Calculated properties

orthorhombic ordered Cd₀.₅Zn₀.₅Se (Pna2₁) by r2SCAN => atomic volume 25.6 A^3/atom
TeO2 (Ima2) by CHGNet 0.3.0 (machine-learned potential) => atomic volume 16.8 A^3/atom [experiment: TeO2 (P41212): volume = 14.66 Å³/atom (diffraction)]
monoclinic ReV (P2₁/m) by PBEsol => atomic volume 13.7 A^3/atom
Y3RuGa3Ge2 (P-62m) by r2SCAN => atomic volume 19.7 A^3/atom
RhGe (Pnma) by SevenNet-l3i5 (machine-learned potential) => atomic volume 15.6 A^3/atom [experiment: volume = 15.01 Å³/atom (diffraction)]
RuZr5N5 (C2/m), +1.5% uniaxial strain along [100] by SevenNet-l3i5 (machine-learned potential) => atomic volume 13.1 A^3/atom
monoclinic CH₇N₇O₄ (Pc), (001)-plane biaxial strain: +0.75% by r²SCAN+D4 => atomic volume 9.0 A^3/atom [experiment: unstrained CH7N7O4 (Pc): volume = 9.59 Å³/atom (293 K, diffraction)]
L12 ScIr3 (Pm-3m), at 2 GPa by HISS+SOC => atomic volume 14.7 A^3/atom
triclinic C₅H₆N₂O₅ (P1̄) by HSE06+D3 => atomic volume 9.2 A^3/atom [experiment: volume = 9.51 Å³/atom (298 K, diffraction)]
cubic TlCuRb₂F₆ (Fm3̄m) by MACE-MPA-0 (machine-learned potential) => atomic volume 17.5 A^3/atom
trigonal ZrCaSeO₆ (P312) by HSE06 => atomic volume 12.9 A^3/atom
orthorhombic IrCoTa (Pmma) by r2SCAN => atomic volume 14.0 A^3/atom
tetragonal AgAu₅Sb (P4/mmm), (100)-plane biaxial strain: -4.5% by vdW-DF => atomic volume 20.9 A^3/atom
IrPtNi2Al4 (I4mm), +3% uniaxial strain along [110] by MACE-MPA-0 (machine-learned potential) => atomic volume 13.3 A^3/atom
monoclinic Hg₂PdK₂Cl₈ (C2/m) by rVV10 => atomic volume 26.2 A^3/atom
cubic magnesium iron hydride (Fm3̄m) by PBEsol => atomic volume 7.1 A^3/atom [experiment: volume = 7.38 Å³/atom (diffraction)]
orthorhombic ZnRh₂Ca₂ (Immm) by MACE-MPA-0 (machine-learned potential) => atomic volume 20.8 A^3/atom
AlB2-type hafnium diboride, uniaxial strain ∥ [11̄00]: +2% by r²SCAN-L => atomic volume 10.0 A^3/atom [experiment: unstrained HfB2 (P6/mmm): volume = 9.90 Å³/atom (diffraction)]
tetragonal NiCu₂Ir (I4/mmm) by PBEsol => atomic volume 11.9 A^3/atom
triclinic C₁₄H₈AuAs₆O₂ (P1̄), at 3 GPa by r²SCAN+D3(BJ) => atomic volume 12.0 A^3/atom
Cd2HgSSe2 (P-3m1) by PET-OMAD-S (machine-learned potential) => atomic volume 21.6 A^3/atom
Pd3Cd (Pm-3m) by LDA => atomic volume 15.0 A^3/atom
trigonal Sn₅Si₁₀C (P3m1) by GFN1-xTB (tight binding) => atomic volume 23.1 A^3/atom
Mg2ZnO3 (I4/mmm), -0.5% biaxial strain in the (100) plane by rigid-ion Morse (force field) => atomic volume 9.3 A^3/atom
Zr2MoSb (P4/mmm) by SOGGA => atomic volume 19.5 A^3/atom
CaYB2S6 (R-3), at 1 GPa by CHGNet 0.3.0 (machine-learned potential) => atomic volume 22.1 A^3/atom
trigonal Ga₃AuSc₂ (P3m1) by PET-MAD-S 1.6 (machine-learned potential) => atomic volume 18.3 A^3/atom
LaAu2Li2 (I4/mmm) by AM05 => atomic volume 20.5 A^3/atom
Ta2WGe2 (P4/mbm) by rev-vdW-DF2 => atomic volume 16.3 A^3/atom
rhombohedral In₇NAs₆ (R3m) by PET-OMat-S (machine-learned potential) => atomic volume 27.6 A^3/atom
tetragonal AlPrBaO₄ (I4mm) by SCAN+rVV10 => atomic volume 13.2 A^3/atom
C15 Os₂La by PBEsol+U => atomic volume 18.7 A^3/atom [experiment: volume = 19.29 Å³/atom (diffraction)]